Calculations on a neutral N monovacancy (VN) (next to 1 Mg and 3 Sn) in magnesium tin nitride (MgSnN2) (R3m) (28-site supercell, all Δμ = 0 relative to the elemental phases) with DFT (r2SCAN) yield a ΔE_f of 2.06 eV.

Calculations on TiSi3C4 (P3m1) with DFT (LDA) yield a CBM effective mass of 0.99 m_0.

Calculations on 2H-WTe2 with PET-MAD-S 1.6 (machine-learned potential) (remark: doubtful: it includes the strain energy of another functional's geometry) yield an E_form of -0.07 eV/atom. Experimentally, WTe2 (Pmn21) has a formation enthalpy of -38 kJ/mol (single crystal, 298.15 K, fluorine combustion calorimetry).

Calculations on Fe at a substitutional site (FeAg) in Ag (1 in every 27 substituted) with DFT-PBEsol yield an a-axis length of 4.038 Å, a mean distance between the dopant and its 12 nearest neighbours of 2.826 Å and a volume change per atom of -0.859 %.

Calculations on tin carbide (SnC) (P3m1) with DFT (r2SCAN) yield a near-Fermi-level density of states (DOS, window half-width ≈ 0.4 eV) of 0.076 states/eV per atom.

With DFT-PBEsol, we obtain for the (001) facet of molybdenum phosphide (MoP4) (C2/c) (t_film = 10.8 Å) a specific surface energy of 1.17 J/m2.

Calculations on Ag on the Pd site (AgPd) in sodium palladium carbide (Na2PdC2) (P-3m1) (1 in every 6 substituted) with AM05 (remark: doubtful) yield a total spin moment m_s of the cell of 0.002 μB and a maximum atom-resolved spin moment of 0.000 μB.

Calculations on the (110) facet of L10 NiFe (t_film = 10.5 Å) with WC (remark: doubtful) yield a spin polarization near E_F of -56.23 %.

Calculations on Ta6SnPb intermetallic (Pm-3) with DFT-PBE (remark: doubtful) yield a near-Fermi-level density of states (DOS, window half-width ≈ 0.4 eV) of 0.883 states/eV per atom.

With HSE06@PBE, we obtain for S substituting for Se in 2H-WSe2 (P63/mmc) (1 in 16) a calculated width of the largest electronic gap close to E_F of 1.309 eV and a calculated energy gap between occupied and unoccupied states of 1.309 eV. When undoped WSe2 (2H, P63/mmc) is measured, the band gap is 1.3 eV (time-resolved ARPES).

Calculations on the (110) facet of RuIr intermetallic (P4/mmm) (t_film = 5.7 Å) with DFT (LDA) (remark: doubtful: it includes the strain energy of another functional's geometry) yield a specific surface energy of 3.92 J/m2.

Calculations on the (11-20) facet of Pb2SSe (R-3m) (t_film = 4.3 Å) with DFT-PBE yield an ionization energy of 4.81 eV.